Relaxed structures from a DFT study of Si on Se's site in GeSe2 (I-42d)

They can include metastable forms and reference structures, such as a clean host or a free molecule. Learned potentials proposed many of the starting structures, and made any amorphous part.

A periodic cell (Ge16Se31Si, charge -2), relaxed in r2SCAN+rVV10 with forces of up to 0.12 eV/Å left:
48
Lattice="-11.5864 0 0 0 -11.5864 0 -5.7932 -5.7932 9.6418" pbc="T T T"
Ge -11.552 -11.391 0.041
Ge -11.651 -6.195 0.18
Se -1.426 -1.484 1.02
Se -4.32 -10.073 1.104
Si -10.037 -9.775 1.064
Se -7.193 -7.168 1.088
Se -10.196 -4.495 1.092
Se -4.245 -4.328 1.217
Se -7.171 -1.399 1.192
Se -1.635 -7.137 1.633
Ge -11.602 -2.934 2.237
Ge -5.785 -8.643 2.316
Ge -5.686 -2.845 2.368
Ge -11.648 -8.728 2.483
Se -10.152 -13.067 3.444
Se -7.244 -10.081 3.507
Se -7.199 -4.303 3.491
Se -4.336 -12.974 3.649
Se -4.368 -7.254 3.599
Se -13.064 -4.24 3.564
Se -13.022 -10.173 3.765
Se -10.227 -7.232 3.771
Ge -8.674 -2.885 4.687
Ge -8.649 -8.645 4.781
Ge -14.396 -14.343 4.873
Ge -2.969 -8.734 4.866
Se -7.246 -13.013 5.883
Se -10.115 -4.322 5.888
Se -4.293 -4.305 5.921
Se -10.047 -10.117 6.013
Se -7.204 -7.266 6.048
Se -13.085 -7.227 5.975
Se -13.106 -12.887 6.133
Se -4.383 -10.075 6.097
Ge -8.694 -5.772 7.149
Ge -8.646 -11.62 7.194
Ge -14.514 -5.776 7.189
Ge -14.657 -11.557 7.616
Se -12.796 -10.009 8.222
Se -7.284 -15.9 8.327
Se -10.221 -7.199 8.294
Se -13.025 -15.904 8.354
Se -6.988 -10.431 8.391
Se -15.984 -7.136 8.403
Se -10.072 -13.003 8.466
Se -16.036 -13.831 9.089
Ge -11.578 -17.326 9.576
Ge -11.534 -11.454 9.554

A periodic cell (Ge16Se31Si, charge +1, atomic moments summing to 0.6 μB), relaxed in r2SCAN+rVV10 with forces of up to 0.14 eV/Å left:
48
Lattice="-11.5864 0 0 0 -11.5864 0 -5.7932 -5.7932 9.6418" pbc="T T T"
Ge -5.85 -11.615 0.057
Ge -5.752 -5.844 0.087
Ge -0.122 -5.798 0.145
Si -9.897 -9.394 0.511
Se -1.199 -1.168 1.134
Se -4.414 -10.165 1.233
Se -10.136 -4.351 1.175
Se -7.251 -1.532 1.22
Se -7.226 -7.24 1.319
Se -4.337 -4.387 1.283
Se -1.54 -7.184 1.38
Ge -11.455 -8.585 2.348
Ge -11.533 -2.795 2.327
Ge -5.873 -8.797 2.49
Ge -5.775 -2.912 2.464
Se -12.901 -10.167 3.501
Se -7.504 -10.176 3.534
Se -13.014 -4.247 3.478
Se -10.116 -13.004 3.624
Se -4.322 -12.994 3.592
Se -7.24 -4.333 3.668
Se -4.407 -7.442 3.773
Se -10.21 -7.155 3.778
Ge -2.862 -2.872 4.748
Ge -8.702 -14.466 4.844
Ge -14.371 -8.849 4.82
Ge -8.786 -8.675 4.878
Se -12.977 -7.265 5.939
Se -4.295 -4.364 5.905
Se -7.285 -12.994 6.032
Se -10.168 -4.345 6.018
Se -12.961 -13.167 6.085
Se -4.213 -10.318 6.109
Se -10.197 -10.14 6.115
Se -7.281 -7.305 6.085
Ge -14.491 -5.88 7.093
Ge -8.723 -5.799 7.223
Ge -14.378 -11.786 7.33
Ge -8.728 -11.582 7.273
Se -15.987 -7.257 8.256
Se -7.307 -15.894 8.364
Se -7.182 -10.167 8.415
Se -10.206 -7.208 8.45
Se -13.245 -15.985 8.539
Se -16.163 -13.269 8.52
Se -10.102 -13.065 8.511
Se -13.08 -10.257 8.549
Ge -17.15 -17.143 9.424
